With DFT (r2SCAN), we obtain for Ga4SiS4 in I-4 a bulk modulus B of 46 GPa.
Calculations on Mn₂O₃ in #204 with DFT (r2SCAN) yield an enthalpy of formation of -2.0 eV atom⁻¹. Experiment gives Mn2O3 (phase not stated) a formation enthalpy of -959 kJ/mol (298 K).
With DFT-PBE, we obtain for Rh₂CoGa in #225 a crystal density of 10.33 g/cm^3, a signed distance to the hull of all other phases (positive above) of 45 meV per atom, a cohesion energy of 5.06 eV atom⁻¹ and a Fermi-level density of states of 1.35 per eV per atom.
Calculations on YNbO₄ in #63 with r2SCAN+U yield a theoretical direct band gap of 4.76 eV. As measured, YNbO4 (C2/c) has an optical gap of 4.3 eV (luminescence excitation spectrum).
With DFT (r2SCAN), we obtain for alpha-PbO2-type GeO2 in Pbcn a magnetic moment of 0.0 Bohr magnetons per atom.
Calculations on MnFe₂O₄ in #8 with DFT (r2SCAN) yield a crystal density of 5.13 g/cm^3, a signed distance to the hull of all other phases (positive above) of 13 meV per atom, a cohesion energy of 5.20 eV atom⁻¹ and a Fermi-level density of states of 0.18 per eV per atom. As measured, MnFe2O4 (spinel, Fd-3m) has a density of 5 g/cm³ (X-ray density).
Calculations on CaB₂O₄ in #4 with DFT (r2SCAN) yield an enthalpy of formation of -2.9 eV atom⁻¹. Experiment gives CaB2O4 (Pbcn) a formation enthalpy of -2022.1 kJ/mol, or -2.994 eV/atom (298 K).
With hybrid DFT (HSE06), we obtain for AlSbBr6 in Cm a theoretical direct band gap of 3.14 eV.
Calculations on Cd₂VO₄ in #138 with r2SCAN+U yield a crystal density of 6.79 g/cm^3 and a signed distance to the hull of all other phases (positive above) of 87 meV per atom.
Calculations on K₃VS₄ in #217 with r2SCAN+rVV10 yield a magnetic moment of 0.0 Bohr magnetons per atom.
Calculations on alpha-Cr₂O₃ (element: Cr) with PBEsol+U+V yield an average linear-response Hubbard U of 6.56 eV, an average metal–ligand intersite Hubbard V from linear response of 1.07 eV and a d-state share of the valence band edge calculated with PBEsol+U+V of 20 %.
With DFT (r2SCAN), we obtain for BaCaAuBi in P4/nmm an enthalpy of formation of -1.0 eV atom⁻¹.
With G0W0 with spin-orbit coupling, we obtain for HgF₂ in #225 a theoretical band-gap energy of 3.3 eV.
Calculations on Li₂FePdO₄ in #119 with DFT (r2SCAN) yield a site magnetic moment (max.) of 3.82 μB, a magnetization of 0.00 T, a magnitude of the spin polarisation P at the Fermi energy of 0.0 % and an E(lowest non-FM order) − E(FM) of -188 meV per magnetic atom.
With DFT (r2SCAN), we obtain for Na₄CoO₄ in #114 an enthalpy of formation of -1.5 eV atom⁻¹.
Calculations on Sr₅CuF₁₂ in #35 with DFT (r2SCAN) yield a cell volume per atom of 16 A^3/atom.
With DFT (r2SCAN), we obtain for Fe₇Co₄Si₅ in #38 a magnetic moment of 1.0 Bohr magnetons per atom.
With DFT (r2SCAN), we obtain for Ac2Ti3O9 in Cmmm an enthalpy of formation of -3.6 eV atom⁻¹.
Calculations on VPt₂Zn in #139 with DFT (r2SCAN) yield a magnetic moment of 0.0 Bohr magnetons per atom.
Calculations on Ca₂Mn₃O₈ in #12 with DFT (r2SCAN) yield a site magnetic moment (max.) of 2.51 μB, a magnetization of 0.00 T and an E(lowest non-FM order) − E(FM) of -11 meV per magnetic atom. In the lab, Ca2Mn3O8 (C2/m) shows an ordered moment of 2.5 μB (for Mn, 4 K, neutron powder diffraction).
With DFT (r2SCAN), we obtain for Cs₂RbLiS₂ in #11 a crystal density of 3.46 g/cm^3, a signed distance to the hull of all other phases (positive above) of 35 meV per atom and a cohesion energy of 2.87 eV atom⁻¹.
With DFT (r2SCAN), we obtain for orthorhombic LiInSe₂ a cell volume per atom of 26 A^3/atom.
Calculations on CaBeC in #131 with DFT (r2SCAN) yield a cell volume per atom of 15 A^3/atom.
Calculations on TlLuZr₃S₈ in #166 with r2SCAN+rVV10 yield a magnetic moment of 0.0 Bohr magnetons per atom.